DFT results

When Li4AgAu3S4 (C2/m) is calculated with rev-vdW-DF2 (remark: doubtful: it includes the strain energy of another functional's geometry), the formation energy is -0.77 eV/atom.

We ran PBEsol on HfZrCuIn (I4/mmm) (at 15 GPa) and found that its volume is 16.9 Å³/atom.

When Si3C (R-3m) is calculated with GFN1-xTB (tight binding), the density of states within about 0.2 eV of the Fermi level is 0.099 states/eV per atom.

When Ca3CdO4 (Pmmm) (-1.5% biaxial strain in the (001) plane, other dimensions held) is calculated with DD-r2SCANH, the calculated band gap is 4.98 eV.

We ran r2SCAN on B6Sb5P (P31m) (applied [11-20]–[0001] shear of +1.5%) (remark: without LO-TO splitting) and found that its highest zone-center phonon frequency is 690 cm-1.

When KAgCl2 (R-3m) is calculated with PBEsol, the lowest optical phonon at the zone centre (negative if imaginary) is 67.75 cm⁻¹.

When Li6H5F (C2/m) is calculated with LDA, the volume is 7.7 Å³/atom.

We ran HSE06 on CdHgS2 (P-4m2) (at 8 GPa) and found that its volume is 23.1 Å³/atom.

When Pb3SnSeS3 (Cm) is calculated with PET-OMat-S (machine-learned potential), the volume is 27.3 Å³/atom.

When Li2MgBrCl3 (Amm2) is calculated with r2SCAN, the static dielectric constant is 10.0.

We ran LDA on ScCu3In2O6 (P-3m1) (remark: doubtful) and found that its hole mass (harmonic mean over directions) is 7.114 m_e.

We ran WC on ZnTe (P6_422) (uniaxial strain ∥ [0001]: +1.5%) (remark: without LO-TO splitting) and found that its highest zone-center phonon frequency is 197 cm-1. In the lab, unstrained ZnTe (zinc blende, F-43m) shows a highest zone-centre phonon of 177 cm⁻¹ (single crystal, 300 K, off-resonance Raman).

We ran HSE06 on Pb4HgS2Se3 (R3m) and found that its density is 6.201 g/cm³, its mean distance to the nearest neighbour is 2.780 Å, its lattice constant a is 4.292 Å, its lattice constant c is 67.00 Å and its mean distance from the Pb site to its 4 nearest neighbours is 2.946 Å.

We ran PET-MAD-S 1.6 (machine-learned potential) on MgCd2AsClI2 (Pm) and found that its bulk modulus is 21 GPa.

We ran r2SCAN on W3VSi2C6 (P3m1) (2.5 GPa) and found that its change in volume is -1.058 %.

When BaCaPBr (R3m) is calculated with PBEsol, the long-wavelength refractive index (mean over directions) is 2.459.